Calculated properties

MgLa$_2$ (space group I4/mmm) by r²SCAN → bulk modulus 28 GPa
Ni2CuPb (space group Pmmn) by PBEsol → energy of formation 0.12 eV/atom
Nb$_8$V (space group I4/mmm), uniaxially strained by -0.8% along [001] by r²SCAN → volume 17.5 Å³/atom
FeIr$_3$ (space group Pm$\bar{3}$m), +2.25% [110] uniaxial strain, lateral dimensions fixed by PBEsol → net moment 0.00 μB/atom
BaCdO$_2$ (space group P3$_1$21) by PBEsol → energy of formation -1.86 eV/atom
CoRuAg$_{16}$ (space group C2/m) by MACE-MPA-0 (machine-learned potential) (remark: without LO-TO splitting) → top optical phonon 160 cm-1
Ba$_2$InSbO$_6$ (space group P4/mmm) by MACE-MPA-0 (machine-learned potential) → bulk modulus 110 GPa
SbTe (space group Fm$\bar{3}$m) by LDA → density of states within about 0.2 eV of the Fermi level 0.665 states/eV per atom, mean Fermi velocity 13.47 10⁵ m/s
Y$_8$Te$_3$ (space group R$\bar{3}$m), P = 4 GPa by AM05 → density of states within about 0.4 eV of the Fermi level 1.096 states/eV per atom
AuSnSb (space group P3m1) by PBEsol → volume 24.4 Å³/atom
ZrIr$_2$Au (space group P4/mmm) by LAK → density of states within about 0.2 eV of the Fermi level 0.769 states/eV per atom, mean Fermi velocity 3.254 10⁵ m/s
rutile TiO2 (space group P42/mnm) by r²SCAN → calculated band gap 2.22 eV; vs lab value: band gap = 3.05 eV (rutile)
Ta$_3$WC$_3$ (space group R3m) by r²SCAN → energy of formation -0.44 eV/atom
HgCdSTe (space group R3m), under biaxial strain of -1% in the (0001) plane by Stillinger-Weber (force field) (remark: without LO-TO splitting) → top optical phonon 333 cm-1
NbRu$_5$CuAl$_5$ (space group I$\bar{4}$m2) by SevenNet-l3i5 (machine-learned potential) → volume 14.1 Å³/atom
O2BrF (space group Cc) by HSE06+D3 → calculated band gap 4.57 eV